Computed values

r2SCAN+rVV10 gives PaO2Cl (Cmcm) a volume of 19.5 Å³ per atom.
r²SCAN predicts that Pd3Zn2In2 (C2/m) has a volume of 16.5 Å³ per atom.
r2SCAN+rVV10 gives NaYP2Se6 (P-1) a volume of 25.0 Å³ per atom.
r²SCAN gives ZnAgPd₂ (P4/mmm, no. 123) a volume of 15.0 Å³ per atom.
r²SCAN predicts that SnGa₂CaO₆ (R-3, no. 148) has a volume of 12.9 Å³ per atom.
r²SCAN predicts that Sn₂Nb₅Ti (P-4m2, no. 115) has a volume of 18.6 Å³ per atom.
r²SCAN predicts that FeHf₂ (I4/mcm, no. 140) has a volume of 18.1 Å³ per atom. In experiments on FeHf2 (Fd-3m), the volume is 18.11 Å³/atom (diffraction).
r²SCAN predicts that RuCdBa₂O₆ (C2/m, no. 12) has a volume of 14.3 Å³ per atom.
r²SCAN gives Ca3Rh2Pd2As4 (P-3m1) a volume of 20.6 Å³ per atom.
r²SCAN gives Bi2MgTiO6 (P4mm) a volume of 13.3 Å³ per atom.
r2SCAN+U gives MgMn₂P₂O₈F₂ (P-1, no. 2) a volume of 11.7 Å³ per atom.
r²SCAN predicts that KRhSeS (R3m) has a volume of 21.6 Å³ per atom.
r²SCAN predicts that WNa₃N₃ (Cc, no. 9) has a volume of 15.2 Å³ per atom. When it is measured, the volume is 15.37 Å³/atom (293 K, diffraction).
r2SCAN+rVV10 gives CuTl₂LiTe₂ (Ibam, no. 72) a volume of 27.0 Å³ per atom.
r²SCAN gives Ni4BP (C2/c) a volume of 9.8 Å³ per atom.
r²SCAN predicts that InY₅ (Cmmm, no. 65) has a volume of 30.6 Å³ per atom.
r²SCAN predicts that BiAcO₄ (I4₁/a, no. 88) has a volume of 16.1 Å³ per atom.
r²SCAN gives NdAuAl (Pnma) a volume of 22.2 Å³ per atom.
r²SCAN predicts that Hf₄SiC₂P (P-6m2, no. 187) has a volume of 15.3 Å³ per atom.
r2SCAN+U predicts that W₂AlCoO₈ (P-1, no. 2) has a volume of 10.5 Å³ per atom.
r²SCAN predicts that PdFe₄Ti (F-43m, no. 216) has a volume of 13.2 Å³ per atom.
r²SCAN gives AlHfFe₂ (Fm-3m, no. 225) a volume of 14.4 Å³ per atom.
r²SCAN gives Ta2Cr3Al (R-3m) a volume of 14.0 Å³ per atom.
r²SCAN predicts that AlZn₃Zr₁₂ (P4/mmm, no. 123) has a volume of 20.6 Å³ per atom.
r²SCAN predicts that SnVHf₄ (C2/c, no. 15) has a volume of 21.3 Å³ per atom.
r²SCAN gives InCu₆Sc₁₂ (Im-3, no. 204) a volume of 20.1 Å³ per atom.
r2SCAN+rVV10 gives MnBaS₂ (P4/nmm, no. 129) a volume of 24.5 Å³ per atom.
r²SCAN predicts that ZrCoIr2 (P4/mmm) has a volume of 14.9 Å³ per atom.
r²SCAN gives Au₂PtY₈ (C2/m, no. 12) a volume of 27.1 Å³ per atom.
r²SCAN predicts that Ta3GeC2 (P63/mmc) has a volume of 13.1 Å³ per atom.
r²SCAN predicts that CuIr₉Nb₂ (P4/mmm, no. 123) has a volume of 14.5 Å³ per atom.
r2SCAN+rVV10 gives Ba₂GeSbTe₅ (Cmc2₁, no. 36) a volume of 35.5 Å³ per atom.